LiBi (P4/mmm): calculated and measured properties

Debye temperature. Calculations give 121 K with PET-OMat-S (machine-learned potential), 157.6 K with PBEsol, 156.8 K with r2SCAN, 135.4 K with vdW-DF, 163.1 K with PET-OMAD-S (machine-learned potential), 144.8 K with PET-MAD-S 1.6 (machine-learned potential) and 126.3 K with SevenNet-0 (machine-learned potential). Measurements give 133 K (calorimetric, T^3 term of low-temperature heat capacity in 1 kOe).